Simulation summary

Q: What does DFT-PBEsol give for In4Pd4BiSb3 (space group #215)?
A: The bulk modulus is 92 GPa.

Task: estimate the DFT-PBEsol result for TaWMo2C4 (space group #25).
Answer: resistivity at 300 K 18.8 μΩ cm

Q: What does hybrid DFT (HSE06) give for ordered Be2Zr0.5Ti0.5 (space group #71) (+0.5% equibiaxial strain in (001))?
A: The calculated band gap is 0.00 eV.

Q: What does hybrid DFT (HSE06) give for RbK4AgO2Te (space group #123)?
A: The hole mass (harmonic mean over directions) is 1.396 m_e and the energy of mixing from Rb5AgO2Te and K5AgO2Te in the P4/mmm structure is 0.480 meV/atom.

Q: What does vdW-DF give for ordered Hg0.5Zn0.5Se0.25Te0.75 (space group #115)?
A: The formation energy is -0.37 eV per atom.

Task: estimate the HSE03 result for Sn5S2Se2Te (space group R3m) (-1.2% biaxial strain in the (10-10) plane) (remark: doubtful: the cell's symmetry or starting geometry may have kept it from a lower structure).
Answer: energy relative to the unstrained cell 4.412 meV/atom and mean in-plane stress, positive in tension -0.080 GPa

Task: estimate the PET-OMAD-S (machine-learned potential) result for ordered LaAs0.75Sb0.25 (space group #65).
Answer: shear modulus (Hill average) 13.56 GPa, Young's modulus (Hill average) 37.90 GPa, Poisson's ratio (Hill average) 0.398, longitudinal speed of sound in a polycrystal 3.593 km/s, transverse speed of sound in a polycrystal 1.481 km/s and elastic Debye temperature 160.1 K

Task: estimate the PBEsol+D3 result for NaSrP (space group #216).
Answer: lowest optical phonon at the zone centre (negative if imaginary) 163.9 cm⁻¹

Q: What does DFT (LDA) give for HfNi3 (space group Pm-3m) (on the lattice of HfIr3)?
A: The mean Fermi velocity is 1.512 10⁵ m/s and the largest spin moment on one atom is 0.000 μB.

Q: What does DFT (r2SCAN) give for ordered PbS0.4Se0.6 (space group #71)?
A: The formation energy is -0.68 eV per atom.

Q: What does DFT (r2SCAN) give for Mg2HgI4 (space group #166) (remark: doubtful: it includes the strain energy of another functional's geometry)?
A: The formation energy is -1.15 eV per atom.

Q: What does DFT-PBEsol give for Ag2CuAl3 (space group P-3m1)?
A: The calculated band gap is 0.00 eV.

Q: What does PET-OMAD-S (machine-learned potential) give for Pd4Zn2InSn (space group P4/mmm)?
A: The lowest optical phonon at the zone centre (negative if imaginary) is 55.47 cm⁻¹.

Q: What does MVS give for full-Heusler Co2FeAl (-1.2% uniaxial strain parallel to [001])?
A: The calculated band gap is 0.00 eV.

Task: estimate the PET-OMat-S (machine-learned potential) result for ordered Cd0.4Hg0.6S0.6Se0.4 (space group #44) (-1.2% equibiaxial strain in (001)).
Answer: energy relative to the unstrained cell 1.095 meV/atom and mean in-plane stress, positive in tension -0.523 GPa

Q: What does DFT (r2SCAN) give for tetragonal BaMoO4 (+1.5% equibiaxial strain in (001))?
A: The lattice constant a is 5.700 Å, the lattice constant c is 12.56 Å, the density is 4.838 g/cm³, the mean distance to the nearest neighbour is 1.935 Å, the shortest distance from Mo to its first shell of neighbours is 1.774 Å and the longest distance from Mo to its first shell of neighbours is 1.774 Å.
As measured, unstrained BaMoO4 (scheelite, I41/a) has a density of 4.975 g/cm³. As measured, unstrained BaMoO4 (scheelite, tetragonal, I41/a) has a = 5.584, c = 12.822 Å (300 K, powder XRD).

Q: What does rVV10 give for Pb2SO (space group #26) (remark: doubtful: the cell and its end members may not have kept one structure)?
A: The energy of mixing from PbO and PbS in the Pbcm structure is 147.3 meV/atom.

Task: estimate the AM05 result for LiLaTe2 (space group P-3m1).
Answer: mean electron effective mass 0.47 electron masses

Task: estimate the TASK result for AgTaCl6 (space group #148).
Answer: calculated smallest direct gap 2.833 eV

Q: What does DFT (r2SCAN) give for Cd2HgS2Te (space group #44) (-1.5% equibiaxial strain in (010))?
A: The energy relative to the unstrained cell is 3.190 meV/atom and the mean in-plane stress, positive in tension is -1.193 GPa.

Q: What does revPBE0 give for Ga2AlNP2 (space group #119) (+3% uniaxial strain parallel to [001])?
A: The calculated smallest direct gap is 2.012 eV.

Q: What does DFT (r2SCAN) give for SrCaPtAg (space group #5)?
A: The lattice constant a is 4.157 Å, the lattice constant b is 11.22 Å, the lattice constant c is 4.540 Å, the density is 6.753 g/cm³, the mean distance to the nearest neighbour is 2.956 Å and the mean distance from Ag to its 9 nearest neighbours is 3.098 Å.

Task: estimate the SevenNet-0 (machine-learned potential) result for ZnTiO3 (space group #2) (+1% equibiaxial strain in (001)).
Answer: volume 14.9 Å³ per atom

Task: estimate the PET-OMAD-S (machine-learned potential) result for K3AuS2 (space group #167).
Answer: shear modulus (Hill average) 9.53 GPa, Young's modulus (Hill average) 24.83 GPa, elastic constant C11 30.87 GPa, elastic constant C12 14.92 GPa, elastic constant C13 14.34 GPa and elastic constant C33 42.25 GPa